At the rSCAN level, BaCaIn2Al2Te8 (space group P422, #89) (-3% biaxial strain in the (001) plane) shows a volume per atom of 34.3 Å³/atom.
According to rigid-ion Morse (force field), titanium orthosilicate (space group Cmmm, #65) has a bulk elastic modulus of 268 GPa.
At the GAM level, LaRh3Al2 (space group P6/mmm, #191) shows a lowest zone-centre optic mode frequency (negative when imaginary) of 47.95 cm-1.
According to DFT (r2SCAN), Sc2MnAuC (space group P4/mmm, #123) (remark: not the ground state) has a heat of formation of -0.68 eV per atom.
According to DFT (r2SCAN), Lu3AgO6 (space group P2/m, #10) has a volume per atom of 12.9 Å³/atom.
At the PET-OMAD-S (machine-learned potential) level, orthorhombic tridymite (silicon dioxide) (space group C222_1, #20) shows a volume per atom of 15.3 Å³/atom. As measured, SiO2 (C2221) has a volume of 15.08 Å³/atom (diffraction).
According to DFT (PBEsol), Al5As2Sb3 (space group I-4m2, #119) (-2% biaxial strain in the (001) plane) has a lowest zone-centre optic mode frequency (negative when imaginary) of 50.19 cm-1, a direction-averaged lattice contribution to the thermal conductivity at 300 K of 24.72 W m-1 K-1, a phonon thermal conductivity κ_ph in the plane normal to c at 300 K of 27.75 W m-1 K-1 and a direction-averaged lattice contribution to the thermal conductivity at 300 K with every element isotopically pure of 25.05 W m-1 K-1.
According to SCAN, YScGa (space group P4/nmm, #129) has a calculated band gap of 0.00 eV.
According to DFT (r2SCAN), WMoPt4 (space group P4/mmm, #123) (+2.4% uniaxial strain along [001], other dimensions held) (remark: without LO-TO splitting) has a maximum zone-center phonon frequency (no LO-TO splitting) of 220 cm-1.
According to DFT-LDA, RuTi2 (space group I4/mmm) has an electronic DOS in a window of about ±0.2 eV centered on the Fermi energy of 1.040 states/eV per atom and a mean magnitude of the group velocity on the Fermi surface of 2.890 10⁵ m/s.
At the DFT (PBEsol) level, ZrPtIn5 (space group P4/mmm) shows a lowest zone-centre optic mode frequency (negative when imaginary) of 65.94 cm-1, a 300 K lattice-scattering resistivity in the basal plane of 42.99 μΩ cm, a c-axis ρ_e-ph at 300 K of 81.97 μΩ cm, a λ_e-ph of 1.078 and an electron mean free path at 300 K of 3.100 nm.
According to hybrid DFT (HSE06), Sr2ScTaO6 (space group P4/mmm, #123) has a volume per atom of 13.3 Å³/atom.
At the r2SCAN+SOC level, Cd2Si2PAs3 (space group C2, #5) shows a heat of formation of -0.23 eV per atom.
At the DFT (PBEsol) level, Zr3VIn2C2 (space group P3m1, #156) shows an electronic DOS in a window of about ±0.2 eV centered on the Fermi energy of 0.398 states/eV per atom, a G_Hill of 90.10 GPa, a modulus of elasticity (Hill average) of 220.4 GPa, an elastic stiffness coefficient c11 of 262.4 GPa, an elastic stiffness coefficient c12 of 70.99 GPa and an elastic stiffness coefficient c13 of 71.95 GPa.
According to M08-HX, zinc-blende cadmium(II) selenide (space group F-43m, #216) (+1% uniaxial strain along [110]) has a calculated E_g (direct) of 3.721 eV. In experiments on unstrained CdSe (zincblende, F-43m), the band gap is 1.7 eV (300 K).
At the mBEEF level, K3SeH (space group Pm-3m) shows a volume per atom of 28.1 Å³/atom.
At the PET-OMat-S (machine-learned potential) level, Cd4SnSe5 (space group I4/mmm, #139) shows a bulk elastic modulus of 55 GPa.
According to HSE06+BSE, HfTiGe2O8 (space group Cm, #8) has a binding energy of the lowest Q = 0 exciton of 1.005 eV, a first bright exciton energy E_X of 3.865 eV and a RI at 589 nm (incl. excitons) of 2.111.
At the DFT (r2SCAN) level, Si3Ge3N8 (space group R-3m) shows a volume per atom of 9.1 Å³/atom.
At the r2SCAN+rVV10 level, ScRu2P2 (space group I4/mmm, #139) shows an electronic DOS in a window of about ±0.2 eV centered on the Fermi energy of 0.364 states/eV per atom.
According to DFT (r2SCAN), YLuZnIn (space group I4/mmm, #139) has a heat of formation of -0.49 eV per atom.
At the AM05 level, Ba2Ca2SiGeS8 (space group Pm, #6) (remark: doubtful: it includes the strain energy of another functional's geometry) shows a formation energy referenced to the P21/m phases of BaCaGeS4 and BaCaSiS4 of 0.913 meV per atom.
At the GAM level, LiICl2 (space group P6_3/mmc, #194) shows a harmonic mean of the directional hole effective masses of 1.066 m0.
At the hybrid DFT (HSE06) level, Ti2TaGeSi5 (space group C2, #5) shows a calculated band gap of 0.00 eV.
At the SOGGA level, AuAlTe2 (space group I-42d) shows a volume per atom of 29.1 Å³/atom.
At the DFT (r2SCAN) level, CuTlO2 (space group R-3m, #166) shows a volume per atom of 15.3 Å³/atom.
At the DFT (r2SCAN) level, rock-salt calcium monotelluride (at 1.5 GPa) shows a static dielectric constant of 10.9.
According to revTPSS, Lu2CrO6 (space group I-42m, #121) has a calculated E_g (direct) of 2.534 eV.
According to TM, MnAg2AuS4 (space group I-42m, #121) has a magnetization M of 0.25 Bohr magnetons per atom.
According to hybrid DFT (HSE06), Cs2CaI3Cl (space group Immm, #71) has a calculated band gap of 5.13 eV.
According to DFT (PBEsol), Ti3AuN2 (space group P6_3/mmc, #194) has a lowest zone-centre optic mode frequency (negative when imaginary) of 56.50 cm-1, a 300 K lattice-scattering resistivity in the basal plane of 38.53 μΩ cm, a c-axis ρ_e-ph at 300 K of 40.93 μΩ cm, a λ_e-ph of 0.617 and an electron mean free path at 300 K of 3.144 nm.
According to DFT (PBEsol), V3Mo5 (space group Im-3m, #229) has a bulk elastic modulus of 254 GPa.